DFT results

The (001) surface of CaPbO3 in Pnma (8.5 Å film) was studied in DFT-HSE06, where its ionization energy equals 6.8 eV.

The (010) face of Ge3 S2 Se3 Sn2 in No. 8 (7.9 Å thick) was studied in WC, where its ionization energy equals 4.6 eV.

Within DFT-HSE06, a neutral As-on-Sb antisite in a sheet of SbAsO3 (30-atom cell) (remark: doubtful) is found to have an ionization energy of 6.7 eV.

Within optPBE-vdW, the (11-20) face of strontium telluride (SrTe) in No. 194 (11.5 Å thick) is found to have an ionization energy of 4.7 eV.

Within MS-B86bl, the (010) face of Al4 As3 In1 Sb2 in No. 8 (6.3 Å thick) is found to have an ionization energy of 5.2 eV.

A nanosheet of Bi1 C1 O3 in No. 166 (N = 2 layers) was studied in rev-vdW-DF2, where its ionization energy equals 5.5 eV.

The (11-20) face of barium titanium selenide (BaTiSe3) in No. 156 (4.5 Å thick) was studied in DFT-PBEsol, where its ionization energy equals 5.0 eV.

A nanosheet of Mo2 S4 Te2 W1 in No. 8 (1 layer thick) was studied in rev-vdW-DF2, where its ionization energy equals 5.3 eV.

A (110) film of SrTcO3 (about 10 Å thick (on the ordered crystal's own axes), with Se for the outermost O) was studied in DFT-r2SCAN, where its ionization energy equals 4.6 eV.

The (100) face of Cd1 K2 Si1 Te4 in No. 121 (8.5 Å thick) was studied in EV93, where its ionization energy equals 5.1 eV.

A nanosheet of Hf3 S2 Se6 Ti1 in No. 5 (N = 2 layers) was studied in TASK, where its ionization energy equals 6.0 eV.

The (101) face of Ag2 I4 Te1 in No. 87 (11.0 Å thick) was studied in r²SCAN+rVV10, where its ionization energy equals 5.7 eV.

A sheet of In3Ga3SSe5 in Cm (1 layer) was studied in mBEEF, where its ionization energy equals 6.3 eV.

Within DFT-r2SCAN, the (11-20) face of As1 Te2 Tl1 in No. 160 (10.4 Å thick) is found to have an ionization energy of 4.8 eV.

Within DFT (LDA), the (100) face of rubidium strontium tin selenide (Rb2SrSn2Se4) in No. 12 (7.9 Å thick) is found to have an ionization energy of 4.8 eV.

The (010) face of Au1 Ba1 Sb1 Se3 in No. 11 (8.1 Å thick) was studied in DFT-r2SCAN, where its ionization energy equals 5.1 eV.

The (001) surface of KZrF5 in Immm (4.6 Å film) was studied in DFT (LDA), where its ionization energy equals 8.9 eV.

The (010) surface of Li2TeS3 in P21/c (5.7 Å film) was studied in DFT-r2SCAN, where its ionization energy equals 5.1 eV.

Within DFT-PBEsol, the (11-20) surface of PbCdSTe in R3m (8.4 Å film) is found to have an ionization energy of 4.8 eV.

The (100) face of Cs4 H1 I1 Te1 in No. 107 (5.6 Å thick) was studied in HSEsol, where its ionization energy equals 3.3 eV.

Within MS0, the (100) face of tin sulfide (SnS) in No. 87 (11.1 Å thick) is found to have an ionization energy of 5.3 eV. Experiment gives SnS (orthorhombic (GeS-type, Pnma)) an ionisation energy of 4.87 eV ((100) face, XPS secondary cut-off).

Within DFT-PBEsol, the (100) face of Cd2 Hg1 S2 Te1 in No. 119 (6.5 Å thick) is found to have an ionization energy of 5.2 eV.

The (100) face of As1 N1 Sr2 Zn1 in No. 11 (6.5 Å thick) was studied in HSE12s, where its ionization energy equals 2.6 eV.

A sheet of CaTlSCl in R3m (2 layers) was studied in rev-vdW-DF2 (remark: doubtful), where its ionization energy equals 7.1 eV.